Calculated properties

AlCuSTe (Cc), I at the Te position, 1 in 10 by MACE-MPA-0 (machine-learned potential) => substitution energy 0.26 eV
MoNb$_{4}$ (I4/m) by DFT (PBEsol) => bulk modulus 198 GPa
NbGeAs (P4/nmm), (100) surface, 5.3 Å film by r2SCAN+D3(BJ) => work function 4.59 eV
MgTa2O6 (P42/mnm), Si substituting for O (site 1 of 2), 1 in 24 by DSH => computed widest gap near the Fermi level 2.805 eV, computed gap between filled and empty levels 2.191 eV [observed: undoped MgTa2O6 (P42/mnm): band gap 4.28 eV (absorption edge in optical transmission)]
ScSe$_{4}$Te (C2/m), sheet, 2 layers by HSE06+D3(BJ) => computed band gap 0.00 eV
CoO$_{5}$SrTe (C2/c) by r2SCAN+rVV10 (remark: doubtful: it includes the strain energy of another functional's geometry) => energy of formation -1.82 eV per atom
NTaTi$_{3}$ (Pm$\bar{3}$m) by DFT (r2SCAN) => lattice constant a 4.163 Å, density 7.791 g/cm³, mean distance to the nearest neighbour 2.254 Å, mean distance from Ti to its 2 nearest neighbours 2.082 Å
AsFrZn (P6$_{3}$/mmc), neutral interstitial Li atom, 24-atom cell, from the pure elements by PET-MAD-S 1.6 (machine-learned potential) => defect formation energy 1.16 eV
Co$_{4}$Cu$_{2}$Ni (R$\bar{3}$m) by PET-OMat-S (machine-learned potential) => bulk modulus 177 GPa
Sb6Se2Te7 (Cm), neutral Te-on-Se antisite (6-fold site), 45-atom cell by HSE06+D3(BJ) => computed widest gap near the Fermi level 0.470 eV, computed gap between filled and empty levels 0.470 eV
AgCu$_{6}$ (R$\bar{3}$), neutral vacancy on the Cu sublattice, 28-atom cell, Cu-rich by DFT (r2SCAN) => defect formation energy 1.03 eV
ordered Cd$_{0.75}$Zn$_{0.25}$S$_{0.125}$Se$_{0.875}$ (P3m1), neutral S self-interstitial, 48-atom cell by hybrid DFT (HSE06) => computed widest gap near the Fermi level 1.436 eV, computed gap between filled and empty levels 1.436 eV
Ca$_{3}$Ga$_{2}$Pt$_{4}$(010) surface (C2/m), 4.2 Å film by SevenNet-l3i5 (machine-learned potential) => surface energy 0.87 J/m²
Ge2TeSe4S2 (Cm) by DFT-LDA (remark: doubtful: it includes the strain energy of another functional's geometry) => energy of formation -0.14 eV per atom
WCo3Al2 (P4/mmm), (110) surface, 5.8 Å film by optPBE-vdW (remark: doubtful: it includes the strain energy of another functional's geometry) => surface energy 2.54 J/m²
MoRuTi$_{2}$ (P4/mmm), neutral interstitial C atom, 32-atom cell by DFT (r2SCAN) => largest shift of a host atom 0.373 Å
C$_{4}$HfMoZr$_{2}$(010) surface (C2/m), 4.8 Å film by HSE12 (remark: doubtful: it includes the strain energy of another functional's geometry) => surface energy 3.39 J/m²
Cu$_{2}$Sr$_{2}$Zn(100) surface (Immm), 6.3 Å film by hybrid DFT (HSE06) (remark: doubtful: it includes the strain energy of another functional's geometry) => surface energy 0.65 J/m²
CuPtSb(110) surface (F$\bar{4}$3m), 12.9 Å film by hybrid DFT (HSE06) (remark: doubtful: it includes the strain energy of another functional's geometry) => surface energy 0.93 J/m²
AlBBaF$_{2}$O$_{3}$ (P6$_{3}$/m), neutral Al-on-Ba antisite, 48-atom cell by r2SCAN0 => computed gap between filled and empty levels 3.949 eV, net spin moment of the cell 1 μB, largest spin moment on one atom 0.162 μB
AlAuBr$_{3}$Cl, Se at the Br position (site 2 of 3) in a sheet, 1 in 18 by hybrid DFT (HSE06) (remark: doubtful) => ionization potential 7.52 eV
AgCuAlInTe4 (I-4) by DFT (r2SCAN) => elastic Debye temperature 199.4 K
AgPdSr$_{2}$ (P4/mmm), La at the Sr position, 1 in 16 by DFT (PBEsol) => density of states within about 0.4 eV of the Fermi level 0.516 states/eV per atom
CoNb$_{3}$RhV$_{3}$ (R3) by PET-OMat-S (machine-learned potential) => bulk modulus 198 GPa